DFT results

| Compound | Space group | Functional | Remark | Formation enthalpy [eV/atom] | observed |
|---|---|---|---|---|---|
| Ga3In3Sb2P4 | Cm, no. 8 | r²SCAN | - | -0.3 | - |
| Ta4Nb3 | P6/mmm | PET-OMAD-S (machine-learned potential) | - | 0.1 | - |
| Al5GaN5Sb | R3, no. 146 | PET-OMAD-S (machine-learned potential) | - | -0.8 | - |
| Zn4Si | I4/m | BLYP | - | 0.2 | - |
| K2Li2SeS | Imma | PBEsol | - | -1.2 | - |
| Cd2ZnSe2Te | I-4m2 | PET-OMat-S (machine-learned potential) | - | -0.6 | - |
| Ir2CoTa | I-4m2, no. 119 | HSE06 | - | -0.3 | - |
| GaAu2CaGe | I4mm, no. 107 | optB86b-vdW | - | -0.5 | - |
| Ti3Pt5 | P4/mmm | LDA | doubtful: it includes the strain energy of another functional's geometry | -0.9 | - |
| PtCaCN | P4/nmm, no. 129 | MACE-MPA-0 (machine-learned potential) | - | -0.5 | - |
| CdPd | Pnma, no. 62 | rev-vdW-DF2 | doubtful: it includes the strain energy of another functional's geometry | -0.3 | - |
| MoW2TaAs4 | Amm2, no. 38 | r2SCAN+SOC | - | -0.2 | - |
| SnAgNaMgS4 | I-4, no. 82 | PET-OMat-S (machine-learned potential) | - | -0.8 | - |
| Ir2HfSi2 | I4/mmm, no. 139 | r²SCAN | - | -0.9 | - |
| HfYGe | P4/nmm, no. 129 | r²SCAN | - | -0.8 | - |
| NiV2 | P-3m1, no. 164 | HSE06 | - | 0.0 | - |
| MoTiSi2 | Pmm2, no. 25 | PET-OMAD-S (machine-learned potential) | - | -0.5 | - |
| Rh2La2Sb | Immm, no. 71 | optB88-vdW | - | -0.9 | - |
| ordered YSb0.75As0.25 | Pm-3m, no. 221 | vdW-DF-C09 | - | -1.3 | - |
| HfCu2Se3 | P2_1/m, no. 11 | r²SCAN | - | -0.8 | - |
| YAl2 | I4/mmm, no. 139 | MACE-MPA-0 (machine-learned potential) | - | -0.3 | YAl2 (Fd-3m): formation enthalpy -160 kJ/mol, or -0.554 eV per atom (give or take 0.026, at 298 K, by high-temperature Calvet calorimetry) |
| GaZnSr | Imm2, no. 44 | r²SCAN | - | -0.4 | - |
| PtV3N | Pmmm, no. 47 | r2SCAN+SOC | - | -0.8 | - |
| AlTiSr2O6 | Fm-3m, no. 225 | SCAN | - | -3.3 | - |